First-principles data

HSE06 hybrid DFT gives an As atom occupying an O lattice site (next to 1 Ti) in K2NiF4-type Sr2TiO4 (on 1 of 20 sublattice sites) (remark: doubtful) a theoretical max. energy gap near EF of 1.198 eV. When undoped Sr2TiO4 (I4/mmm) is measured, the band gap is 3.52 eV (powder, 295 K, diffuse reflectance).